First-principles data

vdW-DF-cx predicts that ordered CaSi1.5Ge0.5O5 [P-1, No. 2] (remark: doubtful: it includes the strain energy of another functional's geometry) has a heat of formation of -2.87 eV atom⁻¹. PBEsol predicts that AgZn2AlTe4 [I-42m, No. 121] has a volume per atom of 28.9 Å³ per atom. HSE06 predicts that ordered Zn0.5Hg0.5Sn0.5Ge0.5P2 [I-4, No. 82] has a volume per atom of 22.5 Å³ per atom. HLE16 gives CsAgAu2Se2 [C2/m, No. 12] a hole effective mass (harmonic mean over directions) of 0.903 m₀. AM05 predicts that RbTlSe [R3m] has an average electron effective mass of 0.59 m₀. rVV10 gives InS [Fmm2, No. 42] (remark: without LO-TO splitting) a top zone-centre optical mode of 277 cm^-1. Measurements on InS (Pnnm) find a highest zone-centre phonon of 317.6 cm⁻¹ (single crystal, 300 K, Raman scattering). HSE06 gives Ta2W7 [P-3m1, No. 164] a theoretical energy gap of 0.00 eV. HSE06 predicts that In2SnI4 [C2/m, No. 12] has a theoretical minimum direct band gap of 2.152 eV. HSE06 predicts that LiCuZn2 [Immm] has an electronic density of states near the Fermi level (within about 0.4 eV) of 0.230 states/eV per atom, a modulus of rigidity (Hill average) of 42.17 GPa, an aggregate Young's modulus Y (VRH) of 106.1 GPa, a highest phonon frequency at q = 0 for the cell used in the calculation of 404.6 cm^-1, an isotropic Poisson ratio (VRH) of 0.259 and a polycrystalline P-wave velocity of 4.548 km s⁻¹. PET-OMAD-S (machine-learned potential) gives La4Zn3Ga [R-3m, No. 166] a minimum optical phonon frequency ω_min at the Γ point (imaginary modes negative) of 48.59 cm^-1. HSE12s gives CoGe2 [Pnnm, No. 58] a minimum optical phonon frequency ω_min at the Γ point (imaginary modes negative) of 83.89 cm^-1. HSE06 predicts that scheelite-type YVO4 [I41/a] (remark: without LO-TO splitting) has a top zone-centre optical mode of 876 cm^-1. In experiments on it, the highest zone-centre phonon is 829.4 cm⁻¹ (Raman scattering). AK13 predicts that Sr2MnSnO6 [I4/m] (-1.2% biaxial strain in the (001) plane) has a net magnetization of 0.30 μB/atom. HSE06 gives ordered ZrAl0.5In0.5 [I4/mmm, No. 139] a heat of formation of -0.44 eV atom⁻¹. HSE06 gives SrAlGaSe4 [Ama2, No. 40] (with the lattice vectors of BaAlGaSe4) a theoretical energy gap of 3.44 eV. HSE12 gives LaSc3S4 [Pm-3m, No. 221] (-0.75% isotropic strain within the (001) plane) a volume per atom of 19.6 Å³ per atom.